Simulation summary

YSeO3F (P21/m) was studied in HSE06, where its calculated smallest direct gap equals 5.710 eV.
Within HSE06, tetragonal KN3 (I4/mcm) (-2% uniaxial strain along [100]) is found to have a calculated smallest direct gap of 5.545 eV.
Within evGW@r²SCAN, TaKAs2 (I-42d, No. 122) (+1.6% biaxial strain in the (001) plane, other dimensions held) is found to have a calculated smallest direct gap of 1.268 eV.
Within AK13, BiNaS2 (Pm, No. 6) is found to have a calculated smallest direct gap of 0.992 eV. Measurements on BiNaS2 (alloy, Fm-3m) find a band gap of 1.4 eV (nanostructure, optical absorption).